Simulation summary

trigonal Al2NAs (No. 156) by PBE+D4 (remark: doubtful: the k-mesh, or the interpolation on it, may be too coarse) → density of states within about 0.2 eV of the Fermi energy 0.248 states/eV per atom
orthorhombic BiAgK2 (No. 63), uniaxially strained by +1.5% along [100], zero transverse strain by GGA-PBEsol → electron effective mass m* 0.16 mₑ
stannite SnCoCu2Se4 by GGA-PBEsol → theoretical bandgap energy 0.00 eV
orthorhombic ordered AlTa0.5Nb0.5O4 (No. 30) by GGA-PBEsol → formation enthalpy -2.98 eV/atom
hexagonal ReO3 (No. 182), (0001) biaxial strain, ε = -1.5% by GGA-PBEsol (remark: without LO-TO splitting) → highest-frequency Γ mode without LO–TO splitting 931 cm^-1
P2S5 (Fdd2) by SevenNet-l3i5+D3(BJ) (machine-learned potential) (remark: without LO-TO splitting) → highest-frequency Γ mode without LO–TO splitting 792 cm^-1
SiO2 (P6222), +0.5% uniaxial strain along [1-100] by GGA-PBE → volume 14.0 Å^3/atom; vs experimental value: unstrained SiO2 (P6222): volume = 13.23 Å³/atom (diffraction)
rhombohedral AlBN2 (No. 160) by GGA-PBE (remark: without LO-TO splitting) → highest-frequency Γ mode without LO–TO splitting 1006 cm^-1
monoclinic WGeSi2O8 (No. 6) by GGA-PBEsol (remark: doubtful: it includes the strain energy of another functional's geometry) → formation enthalpy -2.23 eV/atom
trigonal ordered Mg0.5Zn0.5O (No. 156), at 2.5 GPa by GGA-PBEsol → volume 11.6 Å^3/atom
monoclinic ordered PbS0.5Se0.5 (No. 12), (001) biaxial strain, ε = +1% by r2SCAN meta-GGA → longest S–neighbour distance in the first coordination sphere 3.030 angstrom, strain along the (001) plane normal -0.730 %
rhombohedral ordered Ta0.5Nb0.5Ge (No. 166) by GGA-PBE → density of states within about 0.2 eV of the Fermi energy 0.678 states/eV per atom, Fermi velocity averaged over the Fermi surface 4.491 10⁵ m/s, polarization-averaged intraband plasma energy 4.780 eV, ab-plane unscreened plasma frequency 4.910 eV, Drude ħω_p (c-axis component) 4.511 eV, bulk resistivity × MFP, directional mean 11.27 10⁻¹⁶ Ω m²
cubic SnCoLa2O6 (No. 225) by CHGNet 0.3.0 (machine-learned potential) → softest optical mode frequency at q = 0 (negative if unstable) -271.8 cm^-1
Lu2ZnS4 (Fd-3m) by HSE06@PBE → theoretical bandgap energy 1.65 eV; vs experimental value: Lu2ZnS4 (olivine type, Pnma): band gap = 3.7 eV
monoclinic ordered LiCl0.75Br0.25 (No. 12), (010) biaxial strain, ε = -1.2% by GGA-PBE → electron effective mass m* 0.40 mₑ
hexagonal Ge2Bi2Te5 (No. 164), (0001) biaxial strain, ε = -1% by r²SCAN+rVV10 → lattice parameter along the a axis 4.261 angstrom, c 17.66 angstrom, density ρ 7.184 g/cm3, mean nearest-neighbour distance 3.001 angstrom, shortest Ge–X distance (X in the first shell) 2.969 angstrom, longest Ge–neighbour distance in the first coordination sphere 2.990 angstrom; vs experimental value: unstrained Ge2Bi2Te5 (trigonal, P-3m1): a = 4.281, c = 17.265 Å (87 K), density = 7.17 g/cm³ (293 K, calculated from lattice parameters)
rhombohedral ordered Ga0.5Al0.5As0.5Sb0.5 (No. 160), (0001) biaxial strain, ε = -1.5% by GGA-PBEsol (remark: doubtful: the gap is so narrow that the bands may be inverted) → direction-averaged hole mass mh (harmonic mean) 0.121 mₑ
WSSe, sheet, +0.8% biaxial strain in its plane by GFN1-xTB (tight binding) → theoretical bandgap energy 1.97 eV
kotulskite (PdTe) (No. 194) by vdW-DF-C09 → theoretical bandgap energy 0.00 eV; vs experimental value: band gap = 0 eV (a metal, no gap)
cubic AlCoMnNb (No. 216), (001) biaxial strain, ε = -1% by r2SCAN meta-GGA → strain energy Es 3.565 meV per atom, average in-plane stress (tensile positive) -4.473 GPa
Hf4PtS8TeSe, sheet, +1.5% biaxial strain in its plane by PET-OMat-S (machine-learned potential) → strain energy Es 3.708 meV per atom, avg. in-plane σ2D (tension > 0) 1.019 N/m
monoclinic Al3In2Sc2N7 (No. 8), (001) biaxial strain, ε = -0.75% by GGA-PBEsol → lattice parameter along the a axis 9.597 angstrom, lattice parameter b 4.397 angstrom, c 6.964 angstrom, density ρ 5.707 g/cm3, mean nearest-neighbour distance 2.055 angstrom, shortest In–X distance (X in the first shell) 2.200 angstrom
tetragonal Ag2NaPS4 (No. 112) by MACE-MPA-0+D3(BJ) (machine-learned potential) → volume 22.2 Å^3/atom
H4NF (P63mc), +0.5% biaxial strain in the (0001) plane by GGA-PBEsol (remark: doubtful) → direction-averaged hole mass mh (harmonic mean) 5.501 mₑ
monoclinic MgSnO2 (No. 8) by PBE+D3(BJ) → density ρ 4.274 g/cm3, mean nearest-neighbour distance 2.055 angstrom, lattice parameter along the a axis 14.25 angstrom, lattice parameter b 5.438 angstrom, c 5.339 angstrom, interaxial angle β in the conventional cell 99.46 deg
Ru3PtRh2 (P3m1) by DFT-LDA → lattice parameter along the a axis 2.689 angstrom, c 12.93 angstrom, density ρ 14.45 g/cm3, mean nearest-neighbour distance 2.607 angstrom, shortest Ru–X distance (X in the first shell) 2.561 angstrom, longest Ru–neighbour distance in the first coordination sphere 2.726 angstrom
rhombohedral AlScO3 (No. 161), (0001) biaxial strain, ε = +1.6% by HSE06 hybrid DFT → theoretical bandgap energy 6.59 eV
tetragonal RhSr2O4 (No. 139) by LAK → density of states within about 0.2 eV of the Fermi energy 0.299 states/eV per atom, spin polarisation near the Fermi level -89.78 %, max. atomic spin moment ms 0.636 μB
monoclinic Al2Ga4P5Sb (No. 6) by GFN1-xTB (tight binding) → Voigt–Reuss–Hill shear modulus 35.19 GPa, E_Hill 90.29 GPa
Sb2Te3, sheet by GGA-PBE → mean nearest-neighbour distance 2.927 angstrom, separation of the outermost nuclei along the surface normal 6.517 angstrom, lattice parameter along the a axis 4.296 angstrom, lattice parameter b 10.79 angstrom, average distance from the Te site to its first coordination shell 2.979 angstrom
tetragonal TaLaO4 (No. 115) by SevenNet-0 (machine-learned potential) (remark: without LO-TO splitting) → highest-frequency Γ mode without LO–TO splitting 662 cm^-1; vs experimental value: TaLaO4 (P21/c): highest zone-centre phonon = 832 cm⁻¹ (polycrystal, 97.5% dense, infrared reflectivity fit)
rhombohedral NiCoW2Si2 (No. 166) by GGA-PBEsol → lattice parameter along the a axis 3.942 angstrom, c 19.56 angstrom, density ρ 10.25 g/cm3, mean nearest-neighbour distance 2.407 angstrom